{"compound": "CsRb4Br5", "space_group": "I4/mmm", "system": "(110) surface, 13.9 Å film", "method": "HSE06", "computed band gap [eV]": 5.3}
{"compound": "iridium(IV) oxide (IrO2)", "system": "film with its surfaces parallel to the (100) planes, slab thickness of about 9 Å", "method": "optB86b-vdW", "computed band gap [eV]": 0.0}
{"compound": "(11-20) YSc2S3 surface", "space_group": "P-3m1", "system": "thickness t = 5.6 Å", "method": "PBEsol", "computed band gap [eV]": 0.0}
{"compound": "ZrAgAl", "space_group": "I4mm", "method": "HSE06", "computed band gap [eV]": 0.0}
{"compound": "(110) AuCuIn surface", "space_group": "I4mm", "system": "thickness t = 9.6 Å", "method": "r²SCAN", "computed band gap [eV]": 0.0}
{"compound": "Pt2NiCu3", "space_group": "C2/m", "system": "(100) surface, 11.7 Å film", "method": "HSE12s", "computed band gap [eV]": 0.0}
{"compound": "Ba5ZnIn2", "system": "film with its surfaces parallel to the (010) planes, film thickness ~7 Å, plane indexed on the ordered lattice, Sr replacing the outermost Ba atoms", "method": "PBEsol", "computed band gap [eV]": 0.0}
{"compound": "Cd4Te2SSe", "space_group": "Cm", "method": "HSE06", "computed band gap [eV]": 1.3}
{"compound": "NbPo2H", "space_group": "R3m", "system": "ultrathin sheet, thickness of 3 layers", "method": "r2SCAN+D3(BJ)", "computed band gap [eV]": 0.9}
{"compound": "AgInSn3", "space_group": "C2/m", "method": "HISS", "computed band gap [eV]": 0.0}
{"compound": "RbAg2Cl3", "system": "film with its surfaces parallel to the (010) planes, film thickness ~8 Å, plane indexed on the ordered lattice, Cu replacing the outermost Ag atoms", "method": "HSE06", "computed band gap [eV]": 2.4}
{"compound": "La8Te3S9", "space_group": "C2", "method": "PBEsol", "computed band gap [eV]": 1.5}
{"compound": "(10-10) ScV2B6 surface", "space_group": "P6/mmm", "system": "thickness t = 18.1 Å", "method": "HSEsol", "computed band gap [eV]": 0.0}
{"compound": "(10-11) FeCo2Ni2 surface", "space_group": "R-3m", "system": "thickness t = 4.2 Å", "method": "r²SCAN", "computed band gap [eV]": 0.0}
{"compound": "(100) ScCuSSe surface", "space_group": "C2/m", "system": "thickness t = 12.4 Å", "method": "HSE06", "computed band gap [eV]": 1.7}
{"compound": "tellurium(VI) oxide (TeO3)", "space_group": "C2/m", "system": "ultrathin sheet, thickness of 3 layers", "method": "N12-SX", "computed band gap [eV]": 4.4, "measured": "bulk TeO3 (VF3-type rhombohedral (phase I, beta-TeO3), R-3c): band gap 3.25 eV (powder)"}
{"compound": "Hf3CP", "space_group": "Cmcm", "method": "HSE06", "computed band gap [eV]": 0.0}
{"compound": "(100) Na2InGaSe4 surface", "space_group": "I-4", "system": "thickness t = 10.1 Å", "method": "HSE06", "computed band gap [eV]": 2.5}
{"compound": "titanium(IV) oxide (TiO2)", "space_group": "C2/c", "method": "HSE06", "computed band gap [eV]": 5.1, "measured": "TiO2 (phase not stated): band gap 3.0 eV (bulk)"}
{"compound": "Sc6Zn5Sn", "space_group": "Cmmm", "method": "HSEsol", "computed band gap [eV]": 0.0}
{"compound": "ScSeCl", "space_group": "Pmmn", "system": "ultrathin sheet, 1-layer", "method": "r2SCAN+D3(BJ)", "computed band gap [eV]": 1.8}
{"compound": "Li4Sr4BiSb3", "space_group": "I4mm", "method": "HSE06", "computed band gap [eV]": 1.2}
{"compound": "Ag2HgGeSe3Te", "space_group": "Cm", "method": "HSE06", "computed band gap [eV]": 0.4}
{"compound": "TlCuF3", "space_group": "I4/mcm", "system": "(100) surface, 8.9 Å film", "method": "LDA", "computed band gap [eV]": 0.0}